Ba3PbNb2O9 [P63/mmc], +1% biaxial strain parallel to (0001) by DFT (PBEsol) => lattice constant a 6.025 Å, lattice constant c 15.97 Å, density 6.278 g/cm³, mean distance to the nearest neighbour 2.156 Å, shortest distance from O to its first shell of neighbours 1.879 Å, longest distance from O to its first shell of neighbours 2.154 Å
L12 NbIr3 by DFT (PBEsol) => lattice constant a 3.882 Å, density 19.00 g/cm³, mean distance to the nearest neighbour 2.745 Å; vs lab value: a = 3.893 Å (diffraction), density = 18.8 g/cm³ (L12)
K2Mn2O3 [P21/c], -1.5% biaxial strain parallel to (100) by DFT (PBE) => lattice constant a 6.125 Å, lattice constant b 6.356 Å, lattice constant c 6.452 Å, density 3.425 g/cm³, mean distance to the nearest neighbour 2.215 Å, shortest distance from O to its first shell of neighbours 2.012 Å
WMo [P4/mmm] by DFT (PBE) => lattice constant a 3.170 Å, lattice constant c 9.516 Å, density 14.58 g/cm³, mean distance to the nearest neighbour 2.744 Å, shortest distance from W to another atom 2.745 Å
Fe5Co4Pd [P4/mmm], -1% biaxial strain parallel to (001) by DFT (PBE) => lattice constant a 2.769 Å, lattice constant c 15.50 Å, density 8.677 g/cm³, mean distance to the nearest neighbour 2.472 Å, shortest distance from Pd to its first shell of neighbours 2.691 Å, longest distance from Pd to its first shell of neighbours 2.769 Å
Pb4C3Ge [Amm2], [001] axis strained uniaxially by -1% by DFT (PBEsol) => lattice constant a 3.850 Å, lattice constant b 7.983 Å, lattice constant c 11.19 Å, density 9.056 g/cm³, mean distance to the nearest neighbour 2.352 Å, shortest distance from Ge to its first shell of neighbours 2.594 Å
α-stannous oxide [P4/nmm], +3.6% biaxial strain parallel to (001) by PBE+D3(BJ) => lattice constant a 3.975 Å, lattice constant c 4.631 Å, density 6.114 g/cm³, mean distance to the nearest neighbour 2.276 Å, shortest distance from O to its first shell of neighbours 2.276 Å, longest distance from O to its first shell of neighbours 2.276 Å; vs lab value: unstrained SnO (B10 or B11 type, P4/nmm): a = 3.8, c = 4.82 Å; unstrained SnO (P4/nmm): density = 6.45 g/cm³ (given as specific gravity)
Ag5CuSn2 [Pm] by DFT (PBEsol) => lattice constant a 5.046 Å, lattice constant b 4.705 Å, lattice constant c 5.892 Å, density 9.977 g/cm³, mean distance to the nearest neighbour 2.849 Å, β of the conventional cell 90.34 °